DFT results

r²SCAN+rVV10 predicts that Pb21IrV6O28(PO4)7 (R3) has a magnetic moment per atom of 0.0 μB/atom.
r2SCAN predicts that Mg2Cu3Ga (R-3m) has a density ρ of 5.88 g/cm3, an E_compound − E_competing phases of 5 meV atom⁻¹, an atomisation energy per atom of 3.22 eV per atom and a DOS at the Fermi level of 0.25 per eV per atom.
RPBE gives CoNiSn3(0001) (P-3m1) a ΔE_H (RPBE) of 0.14 eV.
r2SCAN gives anticotunnite dimagnesium silicide an E_form of -0.1 eV per atom. Experimentally, Mg2Si (Fm-3m) has a formation enthalpy of -67 kJ/mol.
r2SCAN predicts that Y2WC2 (C2/c) has a magnetic moment per atom of 0.0 μB/atom.
r2SCAN gives BaNbF7 (Pa-3) a volume per atom of 13 A^3/atom.
HSE06 predicts that Ba2AgSb (Fm-3m) has a computed band gap E_g of 0.5 eV.
r2SCAN gives YIn(CN2)2 (Pbcn) a density ρ of 3.51 g/cm3, an E_compound − E_competing phases of 97 meV atom⁻¹ and an atomisation energy per atom of 5.68 eV per atom.
PBEsol predicts that Th2Ta2C3 (C2/m) has a density ρ of 13.27 g/cm3, an E_compound − E_competing phases of 63 meV atom⁻¹ and a DOS at the Fermi level of 0.46 per eV per atom.
r2SCAN predicts that a neutral Cu-site vacancy (V_Cu) in Cs10AgCu4Nb4SbTe20 (C2) has a ΔM_tot per vacancy of 0.00 μ_B.
r2SCAN predicts that Zr3C2Po (P63/mmc) has an E_form of -0.9 eV per atom.
the free ion's multiplets predicts that Pr2Ru3Ge5 (P4/mnc) has an effective magnetic moment of the free f ion at 300 K of 3.6 μ_B.
r2SCAN predicts that Be3N2 (triberyllium dinitride) (Pmma) (no spin) has a volume per atom of 7 A^3/atom. When Be3N2 (Ia-3) is measured, the volume is 6.75 Å³/atom (diffraction).
r2SCAN predicts that Tl2TeO6 (P321) has a density ρ of 8.68 g/cm3, an E_compound − E_competing phases of -48 meV atom⁻¹ and an atomisation energy per atom of 3.56 eV per atom.
r²SCANh gives Cs3LiCu2Te2S (Cmcm) a computed smallest valence-to-conduction band separation at the same k-point of 2.80 eV, a density ρ of 3.72 g/cm3 and an E_compound − E_competing phases of 89 meV atom⁻¹.
r2SCAN predicts that Na3Cd2SbO6 (C2/m) has a density ρ of 5.64 g/cm3, an E_compound − E_competing phases of -34 meV atom⁻¹ and an atomisation energy per atom of 3.75 eV per atom.
r2SCAN predicts that Ta3Ga2N (P4132) has a volume per atom of 14 A^3/atom.
r2SCAN predicts that Hf3Ge2 (Cmmm) has a density ρ of 11.70 g/cm3, an atomisation energy per atom of 5.84 eV per atom and a DOS at the Fermi level of 0.422 per eV per atom.
r2SCAN gives Zn2TiSnN4 (Pmn21) a volume per atom of 13 A^3/atom.
r2SCAN predicts that In2WO6 (P212121) has a magnetic moment per atom of 0.0 μB/atom.
HSE06 gives Pb2Ti4O9F2 (C2/m) a computed band gap E_g of 3.7 eV. In experiments on Pb2Ti4O9F2 (C2/m), the band gap is 3.0 eV (powder, UV-visible diffuse reflectance).
RPBE predicts that Ca18Mg5PtO24 (P-1) (compare: mixture) has a RPBE equilibrium volume of 13.67 A^3/atom and a RPBE enthalpy of formation ΔH_f at 0 K of -2.514 eV per atom.
r2SCAN gives Ta3BeB5(10-12) (R32) a vacuum work function of 4.3 eV.
r2SCAN gives Y2WO6 (yttrium oxytungstate) (P42/mnm) an E_form of -3.2 eV per atom. As measured, Y2WO6 (P2/c) has a formation enthalpy of -2929 kJ/mol.
r2SCAN predicts that K3YH6 (P21/c) has a K_0 of 18 GPa.
HSE06 predicts that olivine-type NaErGeO4 has a volume per atom of 14 A^3/atom.
r2SCAN predicts that RhPdP (Pnma) has a volume per atom of 14 A^3/atom.
r2SCAN gives CaFe4P2 (P42/mnm) an E_form of -0.5 eV per atom.
r2SCAN predicts that B4AsP3(103) (I-42m) has an E_surf of 2.1 J/m².
r2SCAN predicts that the (112) surface of V4Mo3Tc (Pmmm) has an E_surf of 3.0 J/m².
r²SCAN+U predicts that Ni5Al2O8 (Immm) has a computed smallest valence-to-conduction band separation at the same k-point of 2.76 eV.
HSE06 gives WB2S4 (P3m1) a computed band gap E_g of 2.1 eV.